{"formula": "LaAu₄In₂", "sg": "I4/mmm, tetragonal", "xc": "PET-MAD-S 1.6 (machine-learned potential)", "volume [Å³ per atom]": 21.2}
{"formula": "ZnCrF₆", "sg": "R3̄, rhombohedral", "xc": "PET-OMat-S (machine-learned potential)", "volume [Å³ per atom]": 13.2}
{"formula": "La5As4Bi", "sg": "I4/mmm", "xc": "SevenNet-0 (machine-learned potential)", "volume [Å³ per atom]": 31.1}
{"formula": "CoPd₅", "sg": "Cmmm, orthorhombic", "xc": "DFT-LDA", "volume [Å³ per atom]": 13.6}
{"formula": "Sr₂TeI₂", "sg": "P3̄m1, trigonal", "xc": "r2SCAN+D3(BJ)", "volume [Å³ per atom]": 42.2}
{"formula": "SrHfSb", "sg": "I4/mmm, tetragonal", "xc": "r2SCAN meta-GGA", "volume [Å³ per atom]": 29.3}
{"formula": "C4Br4S3", "sg": "P-1", "xc": "PET-MAD-S 1.6+D3(BJ) (machine-learned potential)", "volume [Å³ per atom]": 22.8}
{"formula": "vanadium(IV) fluoride", "sg": "P2₁/c, monoclinic", "case": "spins ferromagnetic", "xc": "rev-vdW-DF2", "volume [Å³ per atom]": 12.5, "experimental value": "VF4 (P21/c): volume = 12.83 Å³/atom (diffraction)"}
{"formula": "Pd₂AuTe₆", "sg": "P3̄1c, trigonal", "xc": "SevenNet-l3i5 (machine-learned potential)", "volume [Å³ per atom]": 25.9}
{"formula": "CrAl₃", "sg": "I4/mmm, tetragonal", "case": "-1% uniaxial strain along [001]", "xc": "DFT-LDA", "remark": "not the ground state", "volume [Å³ per atom]": 13.7}
{"formula": "C₁₄H₂₀AgF₁₂N₂O₂", "sg": "P2/c, monoclinic", "xc": "r2SCAN+D3(BJ)", "volume [Å³ per atom]": 9.6}
{"formula": "Sc₄S₃", "sg": "Cmmm, orthorhombic", "xc": "DFT (PBEsol)", "volume [Å³ per atom]": 18.6}
{"formula": "Mo₃Rh", "sg": "Pm3̄n, cubic", "xc": "r2SCAN meta-GGA", "volume [Å³ per atom]": 15.3}
{"formula": "MnPt₂Se₆", "sg": "C2/m, monoclinic", "case": "spins alternating (010) planes", "xc": "r2SCAN+rVV10", "volume [Å³ per atom]": 22.4}
{"formula": "InGaS₃", "sg": "P6₁, hexagonal", "case": "at 1.5 GPa", "xc": "DFT (PBEsol)", "volume [Å³ per atom]": 22.2}
{"formula": "Hf₂Pt₂S₃Se₅", "sg": "P3m1, trigonal", "case": "+1% uniaxial strain along [1-100]", "xc": "rev-vdW-DF2", "volume [Å³ per atom]": 22.4}
{"formula": "RbPbBi", "sg": "P6₃mc, hexagonal", "case": "+1% biaxial strain in the (11-20) plane", "xc": "DFT (PBEsol)", "volume [Å³ per atom]": 41.9}
{"formula": "SnGeO₄", "sg": "I4₁/amd, tetragonal", "xc": "DFT (PBEsol)", "volume [Å³ per atom]": 11.5}
{"formula": "PtNiAl₂", "sg": "Fm3̄m, cubic", "xc": "HSE06 hybrid DFT", "volume [Å³ per atom]": 13.1}
{"formula": "Fe₄Sb₄Se₃S", "sg": "P1, triclinic", "case": "at 10 GPa", "xc": "r2SCAN meta-GGA", "volume [Å³ per atom]": 16.4}
{"formula": "silicon(IV) oxide", "sg": "Ama2, orthorhombic", "case": "at 4 GPa", "xc": "MACE-MPA-0 (machine-learned potential)", "volume [Å³ per atom]": 13.9, "experimental value": "SiO2 (P3221) at ambient pressure: volume = 13.03 Å³/atom (diffraction)"}
{"formula": "Pb₂SeTe", "sg": "Pmn2₁, orthorhombic", "xc": "DFT-LDA", "remark": "doubtful", "volume [Å³ per atom]": 30.5}
{"formula": "Mg₃Y₂Lu₂Co₂", "sg": "C2/m, monoclinic", "case": "C2/m order with 75% unlike pairs", "xc": "PET-OMat-S (machine-learned potential)", "volume [Å³ per atom]": 23.3}
{"formula": "TiC", "sg": "P63/mmc", "case": "at 4 GPa", "xc": "DFT (PBEsol)", "volume [Å³ per atom]": 10.4, "experimental value": "TiC (Fm-3m) at ambient pressure: volume = 10.13 Å³/atom (diffraction)"}
{"formula": "B20 PtAl", "case": "+1% uniaxial strain along [110]", "xc": "MEAM (force field)", "volume [Å³ per atom]": 14.5}
{"formula": "Co3Ga2In2", "sg": "R-3m", "case": "+0.75% biaxial strain in the (10-10) plane", "xc": "DFT (PBEsol)", "volume [Å³ per atom]": 14.7}
{"formula": "Ca₂FeCuO₄", "sg": "C2/m, monoclinic", "case": "at 4.5 GPa", "xc": "r2SCAN meta-GGA", "volume [Å³ per atom]": 12.2}
{"formula": "AcRuCoO₆", "sg": "P312, trigonal", "case": "-1% biaxial strain in the (10-10) plane", "xc": "r2SCAN meta-GGA", "volume [Å³ per atom]": 13.0}
{"formula": "RuPt2AgIr4", "sg": "R-3m", "xc": "r2SCAN meta-GGA", "volume [Å³ per atom]": 15.2}
{"formula": "silver aluminum diselenide", "sg": "P4̄m2, tetragonal", "xc": "PET-MAD-S 1.6 (machine-learned potential)", "volume [Å³ per atom]": 24.5, "experimental value": "AgAlSe2 (I-42d): volume = 23.83 Å³/atom (diffraction)"}
{"formula": "TiMoNbO6", "sg": "P-31c", "xc": "DFT (PBEsol)", "remark": "not the ground state", "volume [Å³ per atom]": 10.9}
{"formula": "PbMg₂Cl₆", "sg": "P3̄1m, trigonal", "xc": "MACE-MPA-0 (machine-learned potential)", "volume [Å³ per atom]": 26.2}